DFT (PBEsol) predicts that Zr3NiAgCuAl3 (space group P-6) has a lowest optical-branch frequency at the BZ center (negative for an imaginary mode) of 125.2 cm-1. r²SCAN0+SOC predicts that Ga₅PAsSb₃ (space group R3m) (-0.8% (101̄0) biaxial strain) has a mean atomic volume of 25.1 Å³/atom. DFT (PBEsol) gives Ba₂RhPd (space group R3m) a D(E) averaged from about 0.2 eV below to about 0.2 eV above E_F of 0.682 states/eV per atom and a Fermi-surface average of v_F of 2.627 10⁵ m/s. rVV10 gives Sb4Se3 (space group R-3m) (-2% uniaxial strain along [1-100]) a computed band gap of 0.00 eV. DFT (PBEsol) predicts that L12 Mn₃Ge (space group Pm3̄m) (-1% (001) biaxial strain) (remark: without LO-TO splitting) has a highest optical phonon frequency at Γ of 312 cm-1. When unstrained MgCeSn (Pnma) is measured, the ordered moment is 1.45 μB (for Ce, 2 K, neutron powder diffraction). DFT-LDA gives MgCeSn (space group I4/mmm) (+1% (100) biaxial strain) a D(E) averaged from about 0.2 eV below to about 0.2 eV above E_F of 3.408 states/eV per atom, a degree of spin polarisation around E_F of 76.23 % and a highest spin magnetic moment among all atomic sites of 0.717 Bohr magnetons. r2SCAN meta-GGA predicts that V₂ZnN (space group R3̄m) has a mean atomic volume of 11.5 Å³/atom. DFT (PBEsol) predicts that ZnAl3 (space group I4/mmm) has a computed band gap of 0.00 eV. Measurements on MnSiO3 (P-1) find a volume of 11.60 Å³/atom (diffraction). HSE06 hybrid DFT gives manganese metasilicate (space group R3̄) a mean atomic volume of 9.5 Å³/atom. r2SCAN meta-GGA predicts that wolframite-type scandium tantalate (space group P2/c) has a density of 6.891 g/cm^3, a mean nearest-neighbor separation of 1.952 angstrom, an a-axis lattice constant of 4.806 angstrom, a b of 5.690 angstrom, a c-axis length of 5.111 angstrom and a β (conventional cell) of 91.42 deg. DFT-LDA gives Rb₂TlGaSe₆ (space group Cm) (in the K₂TlGaSe₆ lattice) (remark: doubtful: the gap is so narrow that the bands may be crossed or inverted) a computed smallest direct gap of 0.171 eV. SCAN predicts that AlTe (space group Fm-3m) (-0.75% uniaxial strain along [001]) has a mean atomic volume of 24.5 Å³/atom. r²SCAN0 predicts that InGa3P3As (space group R3m) (-0.5% biaxial strain in the (0001) plane) has a computed smallest direct gap of 2.102 eV. DFT (PBEsol) gives SnSi₉ (space group I4̄) (in the GeSi₉ lattice) (remark: without LO-TO splitting) a highest optical phonon frequency at Γ of 523 cm-1. SCAN+rVV10 gives Ni₂CuSn (space group I4/mmm) a D(E) averaged from about 0.2 eV below to about 0.2 eV above E_F of 0.512 states/eV per atom and a Fermi-surface average of v_F of 5.500 10⁵ m/s. PET-MAD-S 1.6+D3(BJ) (machine-learned potential) gives AsSeCl (space group P3m1) (at 4 GPa) a mean atomic volume of 21.5 Å³/atom. DFT (PBEsol) gives SnSi₂ (space group I4₁/amd) (-0.75% (001) biaxial strain) a lowest optical-branch frequency at the BZ center (negative for an imaginary mode) of 66.26 cm-1, a Tr(κ_L)/3 at 300 K of 37.72 W/m-K, an in-plane (⊥ c) lattice thermal conductivity at 300 K of 42.62 W/m-K, a κ_L along the c axis at 300 K of 27.93 W/m-K and an isotropic average of the lattice thermal conductivity tensor at 300 K in the absence of isotopic disorder of 42.16 W/m-K. DFT (PBEsol) predicts that SnHgBe₂Te₄ (space group P3m1) has a mean atomic volume of 28.7 Å³/atom. r2SCAN meta-GGA predicts that Cs₂PbCl₄Br₂ (space group I4/mmm) (remark: doubtful) has an orientationally averaged effective hole mass (harmonic average) of 1.449 mₑ. DFT (PBEsol) predicts that Pd₅CdSe (space group P4/mmm) (in the Pd₅InSe lattice) has a D(E) averaged from about 0.2 eV below to about 0.2 eV above E_F of 0.281 states/eV per atom. PET-OMat-S (machine-learned potential) predicts that CaCoMnGe₂ (space group I4̄m2) has a lowest optical-branch frequency at the BZ center (negative for an imaginary mode) of 107.5 cm-1. DFT (PBEsol) gives GaMoO₄F (space group P4/nmm) (at 12 GPa) a mean atomic volume of 11.9 Å³/atom. DFT (PBEsol) gives MgCdZnO₃ (space group Imm2) a conduction-band effective mass of 0.18 mₑ. rVV10 predicts that Zr2SSeTe2 (space group P3m1) (-0.8% uniaxial strain along [11-20]) has a mean atomic volume of 27.7 Å³/atom.